Simulation summary

We ran M06-2X on Ba2Cu2STeSe (space group Cm) (+1% biaxial strain in the (001) plane) and found that its calculated bandgap is 4.0 eV.
When ordered Mg0.5Zn0.5O (space group Pmmn, No. 59) (biaxially strained by +3% in the (100) plane, cell otherwise fixed) is calculated with r²SCAN, the elastic strain energy is 21.19 meV/atom and the mean in-plane normal stress in the tension-positive convention is 11.39 GPa.
We ran r²SCAN on Ca2Zn2SeTe3 (space group Cm) and found that its avg. NN distance at the Ca site (4 neighbors) is 3.074 angstrom.
When full-Heusler NbFe2Al (space group Fm-3m, No. 225) (biaxial ε∥ = -2%, (110) plane) is calculated with OFR2, the elastic strain energy is 16.44 meV/atom and the mean in-plane normal stress in the tension-positive convention is -10.43 GPa.
When Cu2TiCl6 (space group R3, No. 146) is calculated with r2SCAN+D3(BJ) (remark: doubtful), the hole effective mass (harmonic mean over directions) is 1.472 m_0.
We ran PBEsol on ScAl2N3 (space group I-4m2) and found that its elastic stiffness constant C33 is 244.5 GPa, its elastic stiffness constant C44 is 78.87 GPa, its VRH Poisson's ratio is 0.328, its longitudinal wave velocity of the polycrystalline aggregate is 9.021 km/s, its isotropic aggregate VS is 4.562 km/s and its elastic-constant Debye temperature TD is 671.4 K.
When TaPtAl (space group I4mm, No. 107) is calculated with r²SCAN, the mean atomic volume is 15 Å3/atom.
When M-YTaO4 (space group C2/c) is calculated with r²SCAN (remark: without LO-TO splitting), the highest optical phonon frequency at Γ is 820 cm-1. In experiments on it, the highest zone-centre phonon is 825 cm⁻¹ (powder, Raman at room temperature).